| Compound | Symmetry | System | Theory | Remark | Result | measured |
|---|---|---|---|---|---|---|
| TiNb2V | F-43m | - | PBEsol | - | lowest optical-branch frequency at the BZ center (negative for an imaginary mode) 123.1 1/cm | - |
| Cu3NbSeTe3 | R3m | - | r2SCAN | - | lowest optical-branch frequency at the BZ center (negative for an imaginary mode) 65.68 1/cm; direction-averaged optical dielectric constant 8.476; directionally averaged long-wavelength refractive index 2.911 | - |
| MgZnTe2 | I-42d | - | PBEsol | - | lowest optical-branch frequency at the BZ center (negative for an imaginary mode) 50.69 1/cm; lattice thermal conductivity at 300 K, averaged over x, y and z 9.520 W/(m·K); κ_lat ⊥ c at 300 K 9.204 W/(m·K); κph ∥ c at 300 K 10.15 W/(m·K); Tr(κL)/3 at 300 K with zero isotopic mass variance 9.802 W/(m·K) | - |
| TaPt | P4/nmm | -3% biaxial strain in the (100) plane | HSE06 | - | lowest optical-branch frequency at the BZ center (negative for an imaginary mode) 118.8 1/cm | - |
| Ba2LaTaO6 | R-3 | +2.4% uniaxial strain along [1-100], other dimensions held | PBEsol | - | lowest optical-branch frequency at the BZ center (negative for an imaginary mode) 41.61 1/cm | - |
| Ta2NbPt | Fm-3m | - | SevenNet-0 (machine-learned potential) | - | lowest optical-branch frequency at the BZ center (negative for an imaginary mode) 83.90 1/cm | - |
| ordered In0.25Ga0.75Te0.75S0.25 | P3m1 | - | rVV10 | - | lowest optical-branch frequency at the BZ center (negative for an imaginary mode) 17.32 1/cm | - |
| D022 VAl3 | - | +1.6% uniaxial strain along [100] | LDA | - | lowest optical-branch frequency at the BZ center (negative for an imaginary mode) 228.5 1/cm | - |
| chalcopyrite BeGeN2 | - | +0.8% biaxial strain in the (100) plane | r2SCAN | - | lowest optical-branch frequency at the BZ center (negative for an imaginary mode) 265.1 1/cm; lattice thermal conductivity at 300 K, averaged over x, y and z 70.67 W/(m·K); κ_lat ⊥ c at 300 K 66.22 W/(m·K); κph ∥ c at 300 K 79.59 W/(m·K); Tr(κL)/3 at 300 K with zero isotopic mass variance 84.65 W/(m·K) | - |
| MgCd2BeSe4 | Pm | on the lattice of MgCd2BeS4 | PBEsol | - | lowest optical-branch frequency at the BZ center (negative for an imaginary mode) -31.92 1/cm; direction-averaged optical dielectric constant 6.529; directionally averaged long-wavelength refractive index 2.555 | - |
| TiAuZnSn | Pmmm | - | PBEsol | - | lowest optical-branch frequency at the BZ center (negative for an imaginary mode) 48.22 1/cm | - |
| K2WO4 | I-42m | - | MACE-MPA-0 (machine-learned potential) | - | lowest optical-branch frequency at the BZ center (negative for an imaginary mode) 74.26 1/cm | - |
| ordered In0.4Ga0.6As0.2Sb0.8 | R3m | - | r2SCAN | - | lowest optical-branch frequency at the BZ center (negative for an imaginary mode) 30.08 1/cm; lattice thermal conductivity at 300 K, averaged over x, y and z 13.91 W/(m·K); κ_lat ⊥ c at 300 K 15.57 W/(m·K); Tr(κL)/3 at 300 K with zero isotopic mass variance 14.05 W/(m·K) | - |
| ordered Hf0.5Ti0.5Te2 | P2/m | at 6 GPa | optB88-vdW | - | lowest optical-branch frequency at the BZ center (negative for an imaginary mode) 85.80 1/cm | - |
| Mg2LaAg | F-43m | - | r2SCAN | - | lowest optical-branch frequency at the BZ center (negative for an imaginary mode) 87.19 1/cm | - |
| TiPtCu | P4/nmm | - | HSE06 | - | lowest optical-branch frequency at the BZ center (negative for an imaginary mode) 95.53 1/cm | - |
| beta-Si3N4 | P63/m | -2% uniaxial strain along [0001] | PBEsol | - | lowest optical-branch frequency at the BZ center (negative for an imaginary mode) 177.8 1/cm; lattice thermal conductivity at 300 K, averaged over x, y and z 153.6 W/(m·K); κ_lat ⊥ c at 300 K 103.4 W/(m·K); κph ∥ c at 300 K 254.2 W/(m·K); Tr(κL)/3 at 300 K with zero isotopic mass variance 160.1 W/(m·K) | unstrained Si3N4 (P63/m): thermal conductivity = 20 W/(m K) (ceramic, 298 K, hot-pressed 1900 °C, 4 wt% Y2O3 additive), thermal conductivity = 69 W/(m K) (in the basal plane, 300 K); unstrained Si3N4 (β, P63/m): thermal conductivity = 180 W/(m K) (along c, from thermal diffusivity) |
| YScCTe | P-6m2 | - | PBEsol | - | lowest optical-branch frequency at the BZ center (negative for an imaginary mode) 75.93 1/cm; ab-plane electron-phonon resistivity at 300 K 41.27 micro-ohm cm; electron-phonon coupling constant λ 0.329; electron MFP at 300 K 5.604 nm | - |
| CoAu2CuSn2 | Immm | +1.5% uniaxial strain along [100] | r2SCAN | not the ground state; doubtful | lowest optical-branch frequency at the BZ center (negative for an imaginary mode) 44.98 1/cm | - |
| HfTiGe2O8 | I-4 | - | r2SCAN | - | lowest optical-branch frequency at the BZ center (negative for an imaginary mode) 150.7 1/cm; direction-averaged optical dielectric constant 5.166; directionally averaged long-wavelength refractive index 2.273; optical anisotropy Δn (ne − no) -0.092 | - |
| BiSbS3 | Pmn21 | - | r2SCAN+D3(BJ) | - | lowest optical-branch frequency at the BZ center (negative for an imaginary mode) 18.59 1/cm | - |
| ordered Zr0.5Ti0.5Te2 | C2/m | - | LDA | - | lowest optical-branch frequency at the BZ center (negative for an imaginary mode) 76.84 1/cm | - |
| Al4AsTe3 | I4/mmm | - | LDA | - | lowest optical-branch frequency at the BZ center (negative for an imaginary mode) -64.01 1/cm | - |
| W2SiC | Imm2 | - | PET-MAD-S 1.6 (machine-learned potential) | - | lowest optical-branch frequency at the BZ center (negative for an imaginary mode) 137.2 1/cm | - |
| CaMg2Au3 | P4/mmm | - | PET-OMat-S (machine-learned potential) | - | lowest optical-branch frequency at the BZ center (negative for an imaginary mode) 49.82 1/cm | - |
| Hf3PbO8 | Immm | - | PBEsol | - | lowest optical-branch frequency at the BZ center (negative for an imaginary mode) 53.59 1/cm; direction-averaged optical dielectric constant 5.334; directionally averaged long-wavelength refractive index 2.309 | - |
| MgAg2SnSe4 | P-42m | on the lattice of MgAg2SnS4 | SevenNet-l3i5 (machine-learned potential) | - | lowest optical-branch frequency at the BZ center (negative for an imaginary mode) -41.21 1/cm | - |
| Ti3MoWAl | I4/mmm | - | PET-MAD-S 1.6 (machine-learned potential) | - | lowest optical-branch frequency at the BZ center (negative for an imaginary mode) 93.91 1/cm | - |
| Cu3Pd | R-3m | - | r2SCAN | - | lowest optical-branch frequency at the BZ center (negative for an imaginary mode) -40.98 1/cm | - |
| Ca2RuIrGaSi | Pmm2 | +4.5% shear strain between [010] and [100] | HSE06 | - | lowest optical-branch frequency at the BZ center (negative for an imaginary mode) 128.6 1/cm | - |
| NaK2Br3 | I4/mmm | on the lattice of NaK2Cl3 | PBEsol | - | lowest optical-branch frequency at the BZ center (negative for an imaginary mode) 28.96 1/cm; direction-averaged optical dielectric constant 2.912; directionally averaged long-wavelength refractive index 1.706; optical anisotropy Δn (ne − no) -0.003 | - |
| Ag2SnBr6 | R-3 | at 4 GPa | HSE06+D3 | - | lowest optical-branch frequency at the BZ center (negative for an imaginary mode) 25.47 1/cm | - |